compound; space group; method; remark; E_form [eV atom⁻¹]; lab value
Cu2ZnPbS4; I-42m, #121; HSE; -; -0.46; -
Pd2AgSn; P4/mmm, #123; MACE-MPA-0 (machine-learned potential); -; -0.33; -
WCo2Cu; I4/mmm, #139; MACE-MPA-0 (machine-learned potential); -; 0.07; -
TaMoCuPt; Pmmm, #47; r²SCAN; -; -0.20; -
PtTeBr2; P21/m; rev-vdW-DF2; -; -0.47; -
CaAuAs; P63mc, #186; MS-B86bl; doubtful; -0.93; -
ReTiB2; Amm2, #38; r2SCAN+rVV10; -; -0.78; -
PtAgC4N4; Cmcm, #63; LDA; doubtful: it includes the strain energy of another functional's geometry; 0.48; -
ScCuTe2; P-421m; r²SCAN; -; -0.88; -
Mo2CuGa; Pmmm; HSE; -; 0.12; -
Y2OS2; Ibam; GGA-PBEsol; -; -2.68; -
MoPt2-type VPt2; -; vdW-DF-cx; -; -0.58; formation enthalpy = -111.6 kJ/mol (direct synthesis calorimetry at 1473 K)
Li3AgBr3I; Cm, #8; PET-OMat-S (machine-learned potential); -; -1.31; -
InAlS2; I4/mcm, #140; r²SCAN; -; -1.03; -
HfZrMoN2; R3m, #160; PET-OMAD-S (machine-learned potential); -; -1.30; -
Ba2Au; P-3m1, #164; GGA-PBEsol; -; -0.48; -
NaLi4NBr2; R-3m, #166; r²SCAN; -; -1.14; -
MgZrNi2; Amm2; GGA-PBEsol; -; -0.26; -
NbNi5; Cmmm; vdW-DF-C09; doubtful: it includes the strain energy of another functional's geometry; -0.21; -
Sb2Ti4O11; C2/m, #12; LDA; -; -2.79; -
Nb4Pt; C2/m, #12; HSE; -; -0.29; -
HfZrS2Te2; P-3m1, #164; vdW-DF3-opt1; -; -1.26; -
Ni2CuAl; P4/mmm, #123; r2SCAN+rVV10; -; -0.38; Ni2CuAl (alloy, Pm-3m): formation enthalpy = -155.6 kJ/mol, or -0.4032 eV/atom (high-temperature direct reaction calorimetry)
HgAlTeI; P3m1, #156; r²SCAN; -; -0.51; -
WReSe3Te; P3m1, #156; r2SCAN+rVV10; doubtful: it includes the strain energy of another functional's geometry; -0.27; -
In3AlSb2As2; R3m, #160; PET-OMat-S (machine-learned potential); -; -0.17; -
Mg8In; I4/mmm, #139; r²SCAN; -; -0.04; -
CdSiN2; I-42d, #122; r²SCAN; -; -0.75; -
GaAsSe4; P-42c, #112; rVV10; -; -0.15; -
Cu2AuBiSe4; I-42m, #121; r2SCAN+rVV10; -; -0.12; -
La2YScO6; R3, #146; HSE; -; -3.56; -
BaSr3Cu4Sb4; C2/m, #12; GGA-PBEsol; -; -0.70; -